First-principles data

In the lab, Bi2OS2 (tetragonal layered, CeOBiS2 type, P4/nmm) at ambient pressure shows a band gap of 0.99 eV (powder, diffuse reflectance). Within DD-r²SCANH, Bi2OS2 (P4/nmm) (at 4 GPa) is found to have a calculated energy gap of 1.18 eV.
the Co-Ni-Cu compound CoNi$_{4}$Cu$_{3}$ (P2/m) ((001) plane strained biaxially by +2%) was studied in HLE17, where its magnetic moment equals 0.39 μB per atom.